Rb2Ag2SeTe in P-6m2 | HSE06 | calculated minimum direct band gap: 0.696 eV
AsBe4Na4P3 in #107, pressurized to 6 GPa | evGW@r2SCAN | calculated minimum direct band gap: 2.738 eV
GaIn2K3O6 in #12 | HSE06 | calculated minimum direct band gap: 4.149 eV
AlAs3Ga3P in #38, -0.75% (001) biaxial strain | PBEsol+D3(BJ) | calculated minimum direct band gap: 1.039 eV
In2SSe in #8 | LDA | calculated minimum direct band gap: 1.297 eV
strontium scandate (SrSc2O4) in #40, +1% (010) biaxial strain | HISS | calculated minimum direct band gap: 5.819 eV
Cd3LiO4Rb in #8, +1% [010] uniaxial strain, lateral dimensions fixed | evGW0@r2SCAN | calculated minimum direct band gap: 1.956 eV
TiGeO4 in Cmmm, on the lattice of HfGeO4 | HSE06 | calculated minimum direct band gap: 2.563 eV
Hg2SnGeP4 in I-4, on the lattice of Hg2SnSiP4 | r2SCANh | calculated minimum direct band gap: 0.860 eV
Fr2LuAgBr6 in Fm-3m, -1.5% uniaxial strain along [110] | r2SCAN | calculated minimum direct band gap: 4.035 eV
Ga2Mg2S3Te2 in #164 | HSE06+D3 | calculated minimum direct band gap: 2.917 eV
CsLuO2 in #194, lattice parameters set to RbLuO2 values | PBEsol | calculated minimum direct band gap: 2.801 eV
KNaS in P4/nmm | LDA | calculated minimum direct band gap: 2.614 eV
hafnium zirconate (HfZrO4) in #12 | HISS | calculated minimum direct band gap: 6.913 eV
stannite Cu2HgS4Sn, +0.75% (001) biaxial strain | HSE06 | calculated minimum direct band gap: 0.766 eV | E(ε) − E(0): 0.568 meV/atom | direction-averaged in-plane stress σip (positive for tension): 0.593 GPa [measured: unstrained Cu2HgS4Sn (I-42m): band gap = 0.83 eV (powder, UV/Vis/NIR diffuse reflectance)]
Cs2F6RbSc in #225, lattice parameters set to Cs2RbAlF6 values | evGW0@r2SCAN | calculated minimum direct band gap: 11.21 eV
Ba2C2Te in #12 | HISS | calculated minimum direct band gap: 2.982 eV | hole effective mass (harmonic mean over directions): 0.703 m₀ | G_VRH: 12.07 GPa | Young's modulus E in the Hill approximation: 32.56 GPa | isotropic Poisson ratio (VRH): 0.348 | longitudinal wave speed cL in a polycrystal: 3.374 km/s
GeHfS6Zr in #156 | HSE06 | calculated minimum direct band gap: 1.999 eV
Br6MgSn in #148, -1.5% (0001) biaxial strain | HSE06 | calculated minimum direct band gap: 2.324 eV | E(ε) − E(0): 1.544 meV/atom | direction-averaged in-plane stress σip (positive for tension): -0.565 GPa
Ba4BiOP in #107, shear strain of +2.25% between the [100] and [001] directions | r2SCAN | calculated minimum direct band gap: 0.899 eV
Ag2Ba2Br2SeTe in #99 | HSE06 | calculated minimum direct band gap: 2.040 eV
Be2Mg2STe3 in #115 | DD-RSH-CAM | calculated minimum direct band gap: 3.067 eV
zincblende aluminium arsenide, uniaxial strain ∥ [110]: +1.5% | PBEsol | calculated minimum direct band gap: 1.797 eV [measured: unstrained AlAs (zinc blende, F-43m): smallest direct gap = 2.9 eV (photoresponse of surface barrier contact)]
Al2In3N8Sc3 in #10, uniaxial strain ∥ [010]: -2% | CAM-B3LYP | calculated minimum direct band gap: 6.371 eV